Computed values

Sn3SeS5 (R3, rhombohedral) | PBE+D3(BJ) | V/N: 23.1 Å^3/atom
MgO | DFT-LDA | V/N: 9.2 Å^3/atom [measured: volume 9.28 Å³/atom (77 K, diffraction)]
FePdAs2Se2 (P2_1, monoclinic) | MACE-MPA-0 (machine-learned potential) | V/N: 17.5 Å^3/atom
PtNiGe2 (Pmc2_1, orthorhombic) | PET-OMat-S (machine-learned potential) | V/N: 15.2 Å^3/atom
SnSi2Ge3 (Imm2) | DFT (PBE) | V/N: 24.3 Å^3/atom
Sc3CoC4 (Immm, orthorhombic) | DFT (PBEsol) | V/N: 10.8 Å^3/atom [measured: volume 11.11 Å³/atom (293 K, diffraction)]
Ba2ZnTeO6 (Fm-3m, cubic) | DFT (PBEsol) | V/N: 13.4 Å^3/atom
Bi2GaSbTe6 (Cm) | PBE+D3(BJ) | V/N: 32.7 Å^3/atom
Sn2GeSeTe2 (P2_1/m, monoclinic) | SevenNet-0 (machine-learned potential) | V/N: 30.1 Å^3/atom
GeBi2Te4 (R-3m, rhombohedral) | rev-vdW-DF2 | V/N: 32.5 Å^3/atom [measured: volume 29.61 Å³/atom (diffraction)]
phenacite-type Ge3N4 | DFT (PBEsol) | V/N: 12.4 Å^3/atom
FePbGeTaO6 (F-43m, cubic) | SevenNet-l3i5 (machine-learned potential) | V/N: 12.7 Å^3/atom